Calculated properties

- Hf3ZrC3N (R3m), Cl_C center (site 3 of 3), site fraction 1/12: DFT-PBEsol substitution energy 1.80 eV
- (001) Ti2Pd3 surface (Cmcm), thickness t = 9.1 Å: DFT (r2SCAN) work function 4.38 eV
- (010) BaPb surface (Cmcm), thickness t = 19.4 Å: PW91 theoretical E_gap 0.00 eV
- orthorhombic PtSi (Pnma): DFT-PBE (remark: doubtful: it includes the strain energy of another functional's geometry) formation energy per atom -0.61 eV/atom; vs experiment: formation enthalpy -120 kJ/mol (298.15 K)
- ordered Hf0.25Zr0.25Ti0.5O2 (P2), v_Ti⁰ center (site 2 of 2), simulation box of 24 atoms: DFT (r2SCAN) theoretical maximum bandgap in the neighbourhood of the Fermi energy 2.343 eV, theoretical highest occupied to lowest unoccupied eigenvalue gap 0.000 eV
- HfZr2N3 (C2/m), (100) surface, 13.7 Å film: DFT-PBEsol electronic density of states near the Fermi level (within about 0.2 eV) 0.338 states/eV per atom
- Rb4WSeO6 (P3): DFT-PBE (remark: doubtful) hole effective mass m_h* harmonically averaged over directions 1.751 m_e
- Pd4Al3Ge (R3): DFT-PBE (remark: doubtful: it includes the strain energy of another functional's geometry) formation energy per atom -0.76 eV/atom
- Heusler TiAlRu2: SCAN (remark: doubtful) electronic density of states near the Fermi level (within about 0.4 eV) 0.698 states/eV per atom
- ordered Ge0.625Si0.375 (Cm), Si_Ge⁰ center (site 4 of 10), simulation box of 32 atoms: DFT-PBE theoretical highest occupied to lowest unoccupied eigenvalue gap 0.070 eV
- ordered Hf0.5Ti0.5C (R-3m), P_C center, site fraction 1/14: PET-OMat-S (machine-learned potential) substitution energy 0.31 eV
- Al3As2P (I-4m2): DFT (LDA) (remark: doubtful) effective mass of electrons 0.33 m_e
- (001) ScGe surface (Cmcm), thickness t = 11.2 Å: DFT-PBE electronic density of states near the Fermi level (within about 0.2 eV) 0.548 states/eV per atom
- (100) Ni2MnGa surface (I4/mmm), thickness t = 3.8 Å: PET-OMat-S (machine-learned potential) surface energy σ 1.73 J/m^2
- Ir2PtNiSi4 (Pm), v_Si⁰ center (site 3 of 4), simulation box of 32 atoms: DFT-PBE electronic density of states near the Fermi level (within about 0.4 eV) 0.302 states/eV per atom
- SnGe2SiO8 (Pmmm): DFT (r2SCAN) hole effective mass m_h* harmonically averaged over directions 1.557 m_e
- Cu2O (Pn-3m), (111) surface, 9.8 Å film: MACE-MPA-0+D3(BJ) (machine-learned potential) surface energy σ 1.18 J/m^2
- SrZrO3 (Pnma), F_O center (site 2 of 2), 4.17% F substitution: DFT (LDA) theoretical maximum bandgap in the neighbourhood of the Fermi energy 3.691 eV, theoretical highest occupied to lowest unoccupied eigenvalue gap 0.000 eV
- ordered Ge0.5SiSn0.5C (I-4m2), As_Sn center, site fraction 1/5: AM05 electronic density of states near the Fermi level (within about 0.4 eV) 0.136 states/eV per atom
- cubic perovskite SrTiO3: PET-OMat-S (machine-learned potential) bulk modulus B 169 GPa; vs experiment: bulk modulus 174.1 GPa (adiabatic)
- LiCd (P4/mmm): rSCAN electronic density of states near the Fermi level (within about 0.4 eV) 0.293 states/eV per atom
- (010) Be3Zn3S4Se2 surface (Cm), thickness t = 16.8 Å: DFT-PBEsol (remark: doubtful: it includes the strain energy of another functional's geometry) surface energy σ 0.66 J/m^2
- CoPtNi (P3m1): DFT-PBE electronic density of states near the Fermi level (within about 0.4 eV) 1.208 states/eV per atom, spin polarization near E_F -66.94 %, largest local magnetic moment (spin contribution) 1.894 Bohr magnetons
- Ti3IrSi4 (Pm): DFT-PBEsol electronic density of states near the Fermi level (within about 0.4 eV) 0.570 states/eV per atom
- (010) W3Ag surface (Cmmm), thickness t = 6.6 Å: DFT-PBEsol electronic density of states near the Fermi level (within about 0.2 eV) 0.878 states/eV per atom
- ordered In0.5Ga0.5N (Cm): DFT (r2SCAN) theoretical maximum bandgap in the neighbourhood of the Fermi energy 0.784 eV, theoretical highest occupied to lowest unoccupied eigenvalue gap 0.784 eV; vs experiment: In0.5Ga0.5N (alloy, wurtzite, P63mc): band gap 1.75 eV (film, 295 K, optical absorption)
- HfThSi2O8 (I-4m2), O_i⁰ center, simulation box of 36 atoms: DFT-PBEsol theoretical maximum bandgap in the neighbourhood of the Fermi energy 4.143 eV, theoretical highest occupied to lowest unoccupied eigenvalue gap 4.143 eV
- (010) ordered HgSe0.2Te0.8 surface (Cm), thickness t = 4.6 Å: PBE+D3(BJ) theoretical direct band gap 1.472 eV
- TaZrS4 (P2/m): DFT-PBE electronic density of states near the Fermi level (within about 0.2 eV) 0.343 states/eV per atom
- (11-20) In2CO surface (P3m1), thickness t = 7.4 Å: DFT-PBE ⟨d_NN⟩ 2.156 angstrom, film thickness measured between the outermost atomic centers 6.108 angstrom, shortest interatomic distance d_min 2.116 angstrom
- (010) ordered In0.25Ga0.75As surface (Cm), thickness t = 8.3 Å: revTPSS CBM depth below vacuum 3.82 eV
- Fe3Co2Ni (P4/mmm), Pt_Fe center (next to 4 Co, 6 Fe and 4 Ni), 16.7% Pt substitution: WC electronic density of states near the Fermi level (within about 0.4 eV) 0.942 states/eV per atom, spin polarization near E_F -51.64 %, total magnetic moment per cell 21.8 Bohr magnetons, largest local magnetic moment (spin contribution) 2.903 Bohr magnetons